Task: estimate the r²SCAN result for the (001) Pb2FeLiO6 surface (C2/c) (thickness t = 8.5 Å) (remark: not the ground state).
Answer: vacuum work function 5.7 eV

Task: estimate the PBEsol result for the (010) surface of RhCu5Al6 (Cmmm) (18.9 Å film).
Answer: vacuum work function 4.7 eV

Q: What does vdW-DF3-opt2 give for the (001) TaMgGe surface (P4/nmm) (thickness t = 14.0 Å)?
A: The vacuum work function is 4.1 eV.

Task: estimate the LDA result for the (100) Sn5AuP4 surface (I4/mmm) (thickness t = 5.9 Å) (remark: doubtful: the k-mesh, or the interpolation on it, may be too coarse).
Answer: vacuum work function 4.8 eV

Task: estimate the BEEF-vdW result for the (110) surface of Sc5Ir4Pd (P4/mmm) (6.7 Å film).
Answer: vacuum work function 4.3 eV

Task: estimate the r²SCAN result for the (111) fcc palladium surface (thickness t = 13.4 Å).
Answer: vacuum work function 5.2 eV
As measured, the (111) surface of Pd (Fm-3m) has a work function of 5.55 eV ((111) face).

Q: What does PBEsol give for the (110) Zn2PdZr3 surface (P4/mmm) (thickness t = 9.4 Å)?
A: The vacuum work function is 4.2 eV.

Task: estimate the HSE06 result for the (11-20) NbTa3C2N2 surface (P-6m2) (thickness t = 7.4 Å).
Answer: vacuum work function 4.4 eV

Task: estimate the r²SCAN+rVV10 result for the (001) Ga2NiCa surface (Cmcm) (thickness t = 13.8 Å).
Answer: vacuum work function 4.2 eV

Q: What does HSE06 give for the (100) surface of BaAg2Bi2 (P4/nmm) (7.4 Å film)?
A: The vacuum work function is 4.1 eV.

Task: estimate the optB88-vdW result for the (11-20) Pt6ScMg8 surface (R-3) (thickness t = 7.7 Å).
Answer: vacuum work function 4.2 eV

Q: What does r²SCAN+D3(BJ)-ATM+SOC give for the (001) Ga2Rh4Mg5 surface (P-1) (thickness t = 7.5 Å)?
A: The vacuum work function is 3.9 eV.

Task: estimate the PBEsol result for the (11-20) MoNb2ZrN4 surface (P3m1) (thickness t = 7.5 Å).
Answer: vacuum work function 3.9 eV

Q: What does PBEsol give for the (111) In2Mg6N surface (Fm-3m) (thickness t = 10.2 Å)?
A: The vacuum work function is 3.8 eV.

Task: estimate the HSE06 result for the (110) surface of Ag4Zn2Ga5 (C2/m) (8.7 Å film).
Answer: vacuum work function 4.2 eV

Task: estimate the r²SCAN result for the (10-10) surface of LaIr (P63/mmc) (7.7 Å film).
Answer: vacuum work function 2.0 eV

Task: estimate the MGGAC result for the (110) surface of TaNi2Al (Fm-3m) (12.6 Å film).
Answer: vacuum work function 4.6 eV

Q: What does PBEsol give for Sb substituting for Hf in a sheet of HfTaS2Se2 (1 in 6) (remark: doubtful)?
A: The vacuum work function is 4.9 eV.

Task: estimate the r²SCAN+D3(BJ)-ATM result for the (110) RhRuNbSc surface (F-43m) (thickness t = 6.7 Å).
Answer: vacuum work function 4.3 eV

Task: estimate the PBEsol result for Br substituting for S (next to 2 Sn and 1 Zr) in a sheet of ZrSnS2Te2 (1 in 12) (remark: doubtful).
Answer: vacuum work function 5.2 eV

Q: What does r²SCAN give for the (010) ZnNi2Sc2 surface (Immm) (thickness t = 10.2 Å)?
A: The vacuum work function is 3.8 eV.

Q: What does HSE06 give for the (100) surface of Ta2RuPt (I4/mmm) (8.1 Å film)?
A: The vacuum work function is 4.6 eV.

Task: estimate the HSE03 result for the (11-20) Al2Pd4Mg3 surface (P-3m1) (thickness t = 8.7 Å).
Answer: vacuum work function 4.2 eV

Q: What does TASK give for the (010) facet of rubidium superoxide (RbO2) (C2/c) (thickness t = 9.0 Å)?
A: The vacuum work function is 3.6 eV.